Computed values

ZnAl2O4 spinel by evGW0 from r2SCAN => smallest direct gap from eigenvalue self-consistent GW0 7.61 eV
Sr3MgGeN4 (space group #52) by evGW0 from r2SCAN => smallest direct gap from eigenvalue self-consistent GW0 2.96 eV
Na3Ca3AlP4 (space group P63mc) by evGW0 from r2SCAN => smallest direct gap from eigenvalue self-consistent GW0 2.44 eV
In2Ga4O9 (space group #12) by evGW0 from r2SCAN => smallest direct gap from eigenvalue self-consistent GW0 4.50 eV
ZnAlON (space group Pca21) by evGW0 from r2SCAN => smallest direct gap from eigenvalue self-consistent GW0 4.66 eV
ZnGa2GeN4 (space group #31) by evGW0 from r2SCAN => smallest direct gap from eigenvalue self-consistent GW0 3.67 eV [measured: ZnGa2GeN4 (alloy, P63mc): band gap 3.02 eV]
BaS2 (space group C2/c) by evGW0 from r2SCAN => smallest direct gap from eigenvalue self-consistent GW0 3.80 eV
K4TeO5 (space group #79) by evGW0 from r2SCAN => smallest direct gap from eigenvalue self-consistent GW0 5.05 eV